| Crystal | Symmetry | System | Functional | Remark | Result | experiment |
|---|---|---|---|---|---|---|
| Sc<sub>2</sub>InN<sub>3</sub> | #71 | -3.6% uniaxial strain along [100], other dimensions held | PBE | - | mean NN distance 2.214 Å; minimum first-shell coordination distance d<sub>min</sub> of In 2.291 Å; distance from indium to the furthest atom in its first coordination sphere 2.311 Å | - |
| NiAs-type chromium antimonide | #194 | - | SevenNet-l3i5 (machine-learned potential) | - | atomic volume 20.5 Å^3/atom | volume = 19.88 Å³/atom (diffraction) |
| CoNi3Al4 | R3 | on the lattice of CoNi3Si4 | MS2 | - | near-Fermi-level density of states (DOS, window half-width ≈ 0.2 eV) 0.589 states/eV per atom | - |
| PbRuS<sub>4</sub> | #65 | - | PBE | doubtful | largest atomic spin magnetic moment 0.361 μ_B | - |